spinel CdAl₂Se₄, neutral Cd self-interstitial, 28-atom cell, from the pure elements | MACE-MPA-0 (machine-learned potential) | formation enthalpy: 1.77 eV
1T-CrTe₂ (P3̄m1, trigonal) | r²SCAN+rVV10 | net magnetization: 0.86 μB/atom; vs expt.: saturation moment per atom = 0.5667 μB
Ba₂Sr₂HfZr₃O₁₂ (P4mm, tetragonal) | HSE06@PBE | computed Eg: 5.19 eV
MoRu₂Al (Fm3̄m, cubic) | DFT (r2SCAN) | average DOS within approximately ±0.4 eV of the Fermi level: 0.743 states/eV per atom
NbWMo₂S₈ (P3m1, trigonal), neutral antisite W on the Mo sublattice (site 2 of 2), 36-atom cell | PBE+D3(BJ) | average outward relaxation of the first-neighbor shell around the defect: 0.000 Å | maximum change in position of a host atom: 0.005 Å
Sr₂CeSnO₆ (P4/mmm, tetragonal) | DFT (PBEsol) | mean atomic volume: 15.1 Å³/atom
ScVSi₂(100) surface (Pmn2₁, orthorhombic), 5.4 Å film | DFT (PBE) | E_vac − EF: 3.83 eV
ordered Hf₀.₅Ti₀.₅O₂ (C2/m, monoclinic), neutral Hf vacancy, 36-atom cell | DFT (r2SCAN) | net μ_spin per cell: 0.000 Bohr magnetons | highest spin magnetic moment among all atomic sites: 0.413 Bohr magnetons
ordered Ga₀.₈Al₀.₂N(100) surface (I4̄, tetragonal), 3.5 Å film | DFT (PBEsol) | specific surface energy: 2.77 J m⁻²
Ge2Si3 (Imm2), neutral Ge vacancy (site 4 of 4), 30-atom cell, Ge-rich | MACE-MPA-0 (machine-learned potential) | formation enthalpy: 2.30 eV
rhombohedral BaTiO₃ (R3m, rhombohedral), neutral O self-interstitial, 35-atom cell | HSEsol | computed maximum bandgap in the neighbourhood of the Fermi energy: 3.797 eV | computed E_gap (HOMO-LUMO): 3.797 eV; vs expt.: undoped BaTiO3 (perovskite, P4mm): band gap = 3.3 eV (approximate)
Ta2WMoS8 (P1), P substituting for S (site 2 of 8), 1 in 16 | PBE+D3(BJ) | average DOS within approximately ±0.4 eV of the Fermi level: 0.468 states/eV per atom
ilmenite-type ZnGeO₃(112̄0) surface (R3̄, rhombohedral), 5.0 Å film | DFT (PBEsol) | specific surface energy: 1.13 J m⁻²
TiMoSi₄ (F222, orthorhombic) | DFT (PBE) | average DOS within approximately ±0.2 eV of the Fermi level: 0.362 states/eV per atom
WSeTe (P-6m2), under -0.5% of biaxial strain in the (0001) plane | rev-vdW-DF2 | lattice parameter along the a axis: 3.398 Å | unit-cell edge length c: 13.64 Å
LiMgN (P42/mmc), (101) surface, 11.5 Å film | DFT (PBEsol) | ionization potential: 3.26 eV
CaZn₂Sb₂, (101̄1) surface slab, about 14 Å thick, with Cd for the outermost Zn | vdW-DF-cx | ionization potential: 3.90 eV
rock-salt TiN(001) surface (Fm3̄m, cubic), 14.6 Å film | DFT (LDA) | mean nearest-neighbor separation: 2.049 Å | z_max − z_min of the slab's atomic positions: 12.62 Å | shortest interatomic contact: 1.965 Å
ordered PbS₀.₅Se₀.₅(112̄0) surface (R3̄m, rhombohedral), 8.5 Å film | WC | electron affinity (EA): 3.39 eV
Heusler LiAg2Sn (Fm-3m), (110) surface, 4.6 Å film | DFT (PBEsol) | mean nearest-neighbor separation: 2.777 Å | z_max − z_min of the slab's atomic positions: 2.885 Å | shortest interatomic contact: 2.767 Å
RbLaO₂(112̄0) surface (R3̄m, rhombohedral), 5.6 Å film | PBE+D3 | computed Eg: 1.36 eV
ordered Ga₀.₂₅In₀.₇₅N (P4̄3m, cubic), neutral Ga vacancy, 32-atom cell, from the pure elements | DFT (r2SCAN) | formation enthalpy: 7.50 eV
In₂Al₃P₂As₃(112̄0) surface (R3m, rhombohedral), 8.1 Å film | DFT (PBEsol) | electron affinity (EA): 4.17 eV
NaSbSSe(112̄0) surface (R3m, rhombohedral), 8.1 Å film | HSE06@PBE | electron affinity (EA): 2.84 eV